Computed values

[r²SCAN+rVV10] CrHfC₂ [I4₁/amd] (remark: doubtful): formation energy = -0.38 eV/atom
[DFT-PBEsol] Mg₂ZnAl₂ [P2/m]: density = 3.072 g/cm³, mean distance to the nearest neighbour = 2.787 Å, mean distance from Zn to its 12 nearest neighbours = 2.985 Å
[DFT (LDA)] Ti₂Co₄IrPt [P4/mmm], superlattice, 1/1 stacking: formation energy = -0.55 eV/atom
[DFT-r2SCAN] SrEu₂Bi₂ [P3̄m1]: formation energy = -1.06 eV/atom
[RPA@r²SCAN] ordered Sc₀.₅Al₀.₂₅Ga₀.₂₅N [Pm], superlattice, 1/1 stacking (remark: doubtful: it includes the strain energy of another functional's geometry): formation energy = -1.37 eV/atom
[DFT-HSE06] rutile tin dioxide: bulk modulus = 210 GPa [measured: bulk modulus = 218 GPa (rutile, K' fixed at 7)]
[DFT-HSE06] LaAgIn3 [I4mm]: bulk modulus = 63 GPa
[WC] NbPtSe₃Te [P3m1]: calculated band gap = 0.00 eV
[r²SCAN+D3(BJ)] zinc metastannate, nanosheet (remark: doubtful): work function = 5.42 eV
[DFT-PBEsol] Sr₂CaIn₂Sb₄ [C2/m]: volume = 31.0 Å³/atom
[HSE06+D3(BJ)] SnHgSe₂, nanosheet, 2L, θ = 180°, Se atop Sn (remark: doubtful): electron affinity = 4.10 eV
[DFT-r2SCAN] ordered CsBa₀.₅Sr₀.₅Sb [Pmma], superlattice, 2/2 stacking: hole mass (harmonic mean over directions) = 1.430 m_e
[MACE-MPA-0+D3(BJ) (machine-learned potential)] BaSr2TeSeS [P1], 2 + 2 superlattice: volume = 33.2 Å³/atom
[DFT-PBEsol] Li2RuIrNi2Ga2 [P-4m2], 2 + 2 superlattice: calculated band gap = 0.00 eV
[EAM (force field)] ordered TaMo₁.₅W₁.₅ [Pmmn], superlattice, 2/2 stacking: shear modulus (Hill average) = 119.4 GPa, Young's modulus (Hill average) = 311.6 GPa, Poisson's ratio (Hill average) = 0.305, longitudinal speed of sound in a polycrystal = 5.259 km/s, transverse speed of sound in a polycrystal = 2.785 km/s, elastic Debye temperature = 366.3 K
[DFT-PBEsol] BaCaPt4Bi2Sb2 [P21/m], 2 + 2 superlattice: formation energy = -0.68 eV/atom
[DFT-PBEsol] GdZn2Ge2 [I4/mmm]: volume = 18.3 Å³/atom
[r²SCAN50] magnesium zirconate [R3c]: calculated band gap = 9.99 eV
[DFT (LDA)] TaMn₂B [Cmcm] (remark: doubtful: it includes the strain energy of another functional's geometry): formation energy = -0.50 eV/atom
[PET-OMat-S (machine-learned potential)] Co2ZnSi [P4/mmm]: volume = 11.2 Å³/atom
[DFT-r2SCAN] Ti₆GeSb [Amm2], superlattice, 1/1 stacking: calculated band gap = 0.00 eV
[PET-OMat-S (machine-learned potential)] IrGe [P6₃/mmc]: volume = 16.6 Å³/atom [measured: IrGe (Pnma): volume = 15.37 Å³/atom (diffraction)]
[DFT-r2SCAN] AgHgAl₂O₄ [P6̄m2]: formation energy = -2.14 eV/atom
[DFT (LDA)] Li₂Se₂AsPS₂ [Pm], superlattice, 1/1 stacking: formation energy = -0.66 eV/atom
[DFT-PBEsol] RbKO2 [C2/m], 2 + 2 superlattice: volume = 20.1 Å³/atom
[rev-vdW-DF2] V₂IrRh [Cmmm], superlattice, 1/1 stacking (remark: doubtful: it includes the strain energy of another functional's geometry): formation energy = -0.47 eV/atom
[LAK] ordered YSn₀.₅Ge₀.₅ [Amm2], superlattice, 1/1 stacking: density of states within about 0.4 eV of the Fermi level = 0.463 states/eV per atom
[PET-OMat-S (machine-learned potential)] Ti2SeS [P-3m1], 2 + 2 superlattice: volume = 16.0 Å³/atom
[DFT-r2SCAN] MgIrRuCoC [Pmm2], superlattice, 4/4 stacking: formation energy = -0.02 eV/atom
[DFT-HSE06] Hf2RuRh [P4/mmm], 1 + 1 superlattice: calculated band gap = 0.00 eV
[DFT-r2SCAN] Co2PtPdCuSi [Pmm2], 1 + 1 superlattice: density of states within about 0.4 eV of the Fermi level = 0.526 states/eV per atom, spin polarisation near the Fermi level = -44.42 %, largest spin moment on one atom = 1.673 μB
[SCAN0] ordered Zr₀.₅Ti₀.₅Cl₂Br₂ [P2], superlattice, 1/1 stacking: calculated band gap = 4.14 eV